Computed values

* Nb2ZrN(111) slab (P4/nmm): DFT (r2SCAN) surface energy 2.2 J/m²
* chalcopyrite ZnSnP2 (I-42d), (102) surface: DFT (r2SCAN) surface energy 0.9 J/m²
* AgRh15Mn16Si16 (Cm): DFT (PBEsol) density 7.78 g/cm³, energy above competing phases 107 meV/atom, states at Fermi level 0.67 per eV per atom
* tetragonal SnTiO3: DFT (r2SCAN) shear modulus 41 GPa, Young's modulus 103 GPa
* Ag8Bi7TiF32 (I4/mmm): r2SCAN0 (remark: the magnetic order is undecided) net moment 0.0 μB per atom
* InPd3Mg2La3 (Ama2): DFT (r2SCAN) net moment 0.0 μB per atom
* TaHfN (P4/nmm): DFT (PBEsol) bulk modulus 239 GPa
* lead titanate (PbTiO3) (Amm2): DFT (r2SCAN) density 7.98 g/cm³, energy above competing phases 10 meV/atom, cohesive energy 5.74 eV/atom [experiment: PbTiO3 (P4mm): density 7.9 g/cm³ (single crystal)]
* AlMn6Si (P4/mmm): DFT (r2SCAN) net moment 0.4 μB per atom
* bismuth scandate (BiScO3) (R3c): hybrid DFT (HSE06) energy of formation -2.4 eV per atom
* Sn2InS4 (Cmmm): r2SCAN+rVV10 net moment 0.0 μB per atom
* Al9TiTb2 (P4/mmm): DFT (r2SCAN) (remark: 4f moments left out) net moment 0.0 μB per atom
* BiInO3 (R3c): the study of doping limits (r2SCAN+rVV10, against HSE06's band edges) p-type doping limit above the valence-band top 1.12 eV
* A15 GaMo3: DFT (r2SCAN) energy of formation -0.2 eV per atom [experiment: formation enthalpy -66.4 kJ/mol (powder, high-temperature direct synthesis calorimetry)]
* TbAgGa2 (Cmcm), interstitial H: DFT (r2SCAN) (remark: 4f moments left out) binding energy of one added H atom -0.27 eV, volume that one added H atom takes up 4.3 Å³, change of the cell's net moment with one H atom added 0.00 μB
* CaGeSe2 (R-3m): r2SCAN+rVV10 energy of formation -1.2 eV per atom
* Zr5SrO11 (P21/c): DFT (r2SCAN) bulk modulus 99 GPa
* MnCd8Hg3Te12(001) slab (P1): r2SCAN+rVV10 (remark: may be polar) surface energy 0.5 J/m²
* Cu3Ga (P63/mmc), (0001) surface: DFT (r2SCAN) work function 4.9 eV
* Zr3NiGe3 (C2/m), (113) surface, no spin: DFT (r2SCAN) surface energy 1.7 J/m²
* V16Ti7ZrO56 (R-3): DFT (r2SCAN) volume 16 Å³ per atom
* K6HgCl8 (Fm-3m): hybrid DFT (HSE06) calculated band gap 4.2 eV
* VMnCuO4 (Cmcm): r2SCAN+U+rVV10, at 300 K with vibrations volume at 300 K with vibrations by r2SCAN+U 11.64 Å³ per atom [experiment: volume 11.67 Å³/atom (293 K, diffraction)]
* OsZrAs (Pnma): DFT (r2SCAN) bulk modulus 216 GPa
* ZnRbP(11-24) slab (P63/mmc): DFT (r2SCAN) surface energy 0.4 J/m²
* CsCl-type AuMg(111) slab: DFT (r2SCAN) work function 3.9 eV
* Co3Er2Si5 (C2/c): DFT (r2SCAN) (remark: 4f moments left out; the magnetic order is undecided) net moment 0.1 μB per atom
* chromium tantalate (CrTaO4) (I41md): HSE06 (on a learned potential's structures, which DFT didn't relax again where its forces were small, with any size correction from that potential's own relaxations, and in HSE06's lattice) migration barrier for interstitial H in all three directions, by HSE06 1.122 eV
* TiLa15Ba8O32 (C2/m): hybrid DFT (HSE06) calculated band gap 2.1 eV
* Gd2B4O9 (P-1): DFT (r2SCAN) (remark: the magnetic order is undecided) largest atomic moment 6.88 μB, magnetisation 0.00 T, lead of parallel spins over the best other order -1 meV per magnetic atom
* barium disulfide (BaS2) (I4/mcm): r2SCAN+rVV10 volume 27 Å³ per atom [experiment: BaS2 (C2/c): volume 29.04 Å³/atom (diffraction)]
* LaAsP4 (P21/m): r2SCAN+rVV10 volume 23 Å³ per atom